Computed values

compound	symmetry	system	method	remark	highest optical phonon frequency at Γ [cm^-1]	experimental value
A15 V$_3$Au	-	+2.4% biaxial strain parallel to (001), zero out-of-plane strain	PBEsol	without LO-TO splitting	227	-
indium gallium arsenide (InGa$_2$As$_3$)	C2/m	-	r2SCAN	without LO-TO splitting	266	-
Na$_2$RhO$_2$F	P$\bar{3}$m1	-	r2SCAN	without LO-TO splitting	529	-
yttrium aluminum oxide (YAlO$_3$)	R$\bar{3}$c	-	PBEsol	without LO-TO splitting	763	-
MgNbNi$_2$ intermetallic	P4/mmm	-	r2SCAN	without LO-TO splitting	291	-
Ag$_3$SeF$_2$	Immm	-	HSE06	without LO-TO splitting	235	-
TaTiSi	Fmmm	-	PBEsol	without LO-TO splitting	448	-
Ga5As3Sb2	I-4m2	-	r2SCAN	without LO-TO splitting	261	-
orthorhombic CaGeO$_3$ perovskite	-	-0.5% [001] uniaxial strain	r2SCAN+D3(BJ)	without LO-TO splitting	809	-
hexagonal diamond Sn	P6$_3$/mmc	-1.5% (0001) biaxial strain	MACE-MPA-0 (machine-learned potential)	without LO-TO splitting	167	unstrained Sn (β-Sn, I41/amd): highest zone-centre phonon = 132.5 cm⁻¹ (Γ5 mode, neutron scattering)
cubic InN	-	-3% (110) biaxial strain	GFN1-xTB (tight binding)	without LO-TO splitting	443	InN (F-43m): highest zone-centre phonon = 457 cm⁻¹ (film, Raman scattering)
gold cobalt phosphide (AuCoP)	P4/nmm	-	PBEsol	without LO-TO splitting	378	-
Hf$_4$RhZn intermetallic	P4/mmm	+3% biaxial strain parallel to (001), zero out-of-plane strain	HSE06	without LO-TO splitting	166	-
HfMo5	P4/mmm	-	PET-OMat-S (machine-learned potential)	without LO-TO splitting	255	-
B2BrI5	Pm	-	HSE06+D3	without LO-TO splitting	774	-
Ta$_2$NbAu intermetallic	P4/mmm	-	HSE06	without LO-TO splitting	235	-
barium strontium telluride (BaSrTe$_2$)	R$\bar{3}$m	-	optB86b-vdW	without LO-TO splitting	134	-
Sr$_2$Ag$_2$MgO$_2$Se$_2$	I4/mmm	-	r2SCAN	without LO-TO splitting	502	-
niobium gold carbide (Nb$_2$AuC)	R$\bar{3}$m	+0.5% (10$\bar{1}$0) biaxial strain	PBEsol	without LO-TO splitting	668	-
lanthanum palladium copper germanide (La$_2$PdCuGe$_2$)	P$\bar{6}$m2	at a pressure of 1.5 GPa	HSE06	without LO-TO splitting	226	-
W2GeP	P4mm	-	LDA	without LO-TO splitting	322	-
ScCoIr2B2	Cccm	-	r2SCAN	without LO-TO splitting	833	-
BaCdAsH	P4/nmm	-	PBEsol	without LO-TO splitting	785	-
Al$_5$P$_3$As$_2$	I$\bar{4}$m2	-	PBEsol	without LO-TO splitting	457	-
NiB	Cmcm	-	HSE06	without LO-TO splitting	797	-
SnGe$_2$S$_6$	C2/c	-	r2SCAN	without LO-TO splitting	422	-
ZrPt$_8$ intermetallic	I4/mmm	-	PBEsol	without LO-TO splitting	213	-
cadmium zinc oxide (Cd$_3$ZnO$_4$)	P$\bar{4}$3m	+1% (110) biaxial strain	LDA	without LO-TO splitting	512	-
beryllium mercury cadmium telluride (BeHgCdTe$_3$)	Imm2	-	HSE06	without LO-TO splitting	433	-
Mg$_2$Y$_3$Sc intermetallic	P4/mmm	+3% uniaxial deformation along [100], cell otherwise fixed	PBEsol	without LO-TO splitting	216	-
NbRuRhGa intermetallic	F$\bar{4}$3m	-	HISS	without LO-TO splitting	198	-
Ba2Pt	R-3m	-	PBEsol	without LO-TO splitting	106	-